Calculated properties

| Crystal | Symmetry | Case | Functional | Remark | Result | observed |
|---|---|---|---|---|---|---|
| InTe | R3m | sheet, 1 layer | PBE+D3(BJ) | - | mean distance to the closest neighbouring atom 2.825 Å; distance between the outermost atomic planes 5.607 Å; a 4.311 Å | - |
| Pb3ZrHfSnO9 | Cm | - | r²SCAN | doubtful | conduction-band effective mass 0.37 m_0 | - |
| rhombohedral Al3PdHf2 | R-3m, No. 166 | - | PBE | - | electronic DOS in a window of about ±0.4 eV centered on the Fermi energy 0.788 states/eV per atom | - |
| orthorhombic MoWTe4 | Pmma, No. 51 | atomically thin sheet, layer count 1 | r2SCAN+rVV10 | - | conduction band minimum below the vacuum level 3.73 eV | - |
| trigonal SnGe6Si | P3m1, No. 156 | Ga at the Si position, 1 out of 4 | r²SCAN | - | a 4.056 Å; lattice parameter c 13.44 Å; avg. dopant–NN distance (4 neighbors) 2.447 Å; ΔV/V (per-atom volumes) 0.217 % | - |
| cubic Fe4MgLiO8 | F-43m, No. 216 | - | MACE-MPA-0 (machine-learned potential) | not the ground state | bulk modulus B_0 127 GPa | - |
| TeSeO6 | P21/c | - | PBE+D3(BJ) | - | conduction-band effective mass 0.62 m_0 | - |
| trigonal Ga2TeSe | P-3m1, No. 164 | atomically thin sheet, N = 2 layers | PBE+D4 | - | conduction band minimum below the vacuum level 4.26 eV | - |
| SrCd2Sb2 | - | (11-20) film, about 9 Å thick | r²SCAN | - | conduction band minimum below the vacuum level 3.12 eV | - |
| wurtzite MgTe | - | Bi at the Te position, (0001)-oriented, in-plane biaxial strain of -0.5%, 1 of 18 sites doped | PBE+D3 | - | total magnetization of the cell 1 Bohr magnetons; largest single-site spin moment (m_max) 0.512 Bohr magnetons | - |
| SrCd2PAs | P4mm | - | r²SCAN | - | theoretical largest E_g near the Fermi energy 1.084 eV; theoretical occupied-unoccupied gap 1.084 eV | - |
| orthorhombic SnPd | Pnma, No. 62 | - | r²SCAN | - | a 6.156 Å; unit-cell parameter b 3.916 Å; lattice parameter c 6.479 Å; mass density 9.576 g cm⁻³; mean distance to the closest neighbouring atom 2.668 Å; min. internuclear distance 2.668 Å | a = 6.13, b = 3.87, c = 6.32 Å (diffraction, on the paper's own axes) |